First-principles data

Compound & Symmetry & Case & lab value & Functional & Remark & Result \\
\hline
VPt2SSe5 & Cm & - & - & HSE06+D3(BJ) & - & calculated band-gap energy 0.39 eV \\
K2NaRhF6 & Fm-3m & (110) surface, 8.9 Å film & - & HISS & - & VBM depth below vacuum 7.72 eV \\
CePd2Si2 & I4/mmm & (100) surface, 4.1 Å film & bulk CePd2Si2 (I4/mmm): band gap 0 eV (a metal, no gap) & HISS & - & calculated band-gap energy 0.00 eV \\
Zr$_2$Pd$_2$Cu$_2$GaAl & No. 115 & - & - & BEEF-vdW & - & DOS within ~0.4 eV of E$_F$ 0.416 states/eV per atom \\
CeH2P2O6 & P-3m1 & sheet, 1 layer & - & DFT (PBEsol) & - & VBM depth below vacuum 6.66 eV \\
PbCO$_2$Cl (110) surface & No. 12 & 4.1 Å film & - & hybrid DFT (HSE06) & - & electron affinity χ 3.14 eV \\
In$_4$AlP$_2$As$_3$ & No. 8 & - & - & HISS & - & calculated band-gap energy 1.47 eV \\
Pd$_4$BiAs$_3$ (100) surface & No. 44 & 9.7 Å film & - & DFT (PBEsol) & - & work function φ 4.72 eV \\
Sb$_3$Te$_2$Se$_2$ (110) surface & No. 12 & 12.2 Å film & - & optB88-vdW & - & calculated band-gap energy 0.00 eV \\
Ga$_4$AlN$_3$P$_2$ & No. 5 & Zn$_{Ga}$ center (4-fold site), 1 in 12 & - & hybrid DFT (HSE06) & - & calculated widest gap in the density of states around E$_F$ 1.496 eV; calculated HOMO-LUMO gap 0.582 eV; total magnetization of the cell 1 μ_B; maximum spin magnetic moment on a single atom 0.280 μ_B \\
Ti5Ga11 & P4mm & Nb substituting for Ti (site 5 of 5), 20% Nb & - & DFT (r2SCAN) & - & DOS within ~0.4 eV of E$_F$ 0.364 states/eV per atom \\
Li$_2$O & - & thin (311)-oriented layer, about 14 Å thick, with Ag for the outermost Li & - & TM & - & electron affinity χ 3.68 eV \\
ilmenite-type ZnSiO$_3$ & - & Se$_{Zn}$ center, 1 in 8 & - & r²SCAN+rVV10 & - & substitutional energy 6.23 eV \\
SrNiSi (110) surface & No. 198 & 8.8 Å film & - & DFT (r2SCAN) & - & DOS within ~0.2 eV of E$_F$ 0.444 states/eV per atom \\
AuIn3 & - & (100) film, about 10 Å thick, with Ag for the outermost In & - & DFT (r2SCAN) & doubtful: the cells may differ in a second way, such as a distortion that only some of them made, so their differences needn't come from the stated change & work function φ 4.34 eV \\
Mg$_2$SiO$_4$ & No. 36 & C$_{O}$ center (site 1 of 4), 1 in 24 & undoped Mg2SiO4 (Pnma): optical gap 8.4 eV (optical absorption and reflectivity) & DD-r²SCANH & doubtful & calculated widest gap in the density of states around E$_F$ 4.638 eV \\
MgCr$_5$Te$_3$Se$_5$ & No. 8 & - & - & DFT (PBEsol) & - & magnetization M 1.14 μB per atom \\
La$_2$GaTe & No. 63 & - & - & SevenNet-l3i5 (machine-learned potential) & - & formation enthalpy -1.11 eV per atom \\
CaLa$_2$Ni$_4$Ga$_2$ & No. 12 & - & - & BEEF-vdW & doubtful: it includes the strain energy of another functional's geometry & formation enthalpy -0.45 eV per atom \\
MgLa$_2$Ni$_3$Sb$_4$ & No. 115 & neutral Ni$_{Sb}$ center (site 3 of 3), 30-atom cell, from the pure elements & - & hybrid DFT (HSE06) & doubtful: it includes the strain energy of another functional's geometry & defect formation enthalpy ΔH$_f$ 2.40 eV \\
VNi$_7$ & No. 187 & neutral Vac$_{Ni}$ center (site 2 of 3), 24-atom cell & - & DFT (r2SCAN) & - & mean radial shift ⟨Δr⟩ of the defect's first neighbours (negative if inward) -0.032 Å; maximum host-atom displacement Δr$_{max}$ 0.067 Å \\
Lu5Sn3O & Fmmm & neutral O vacancy, 36-atom cell & - & SOGGA & - & DOS within ~0.4 eV of E$_F$ 0.620 states/eV per atom \\
In$_5$GaNAs$_5$ & No. 1 & neutral V$_{As}$ center (site 4 of 5), 24-atom cell, from the pure elements & - & hybrid DFT (HSE06) & doubtful: it includes the strain energy of another functional's geometry & defect formation enthalpy ΔH$_f$ 2.41 eV \\
ZrRhAg$_2$ (100) surface & No. 139 & 5.7 Å film & - & hybrid DFT (HSE06) & - & work function φ 4.34 eV \\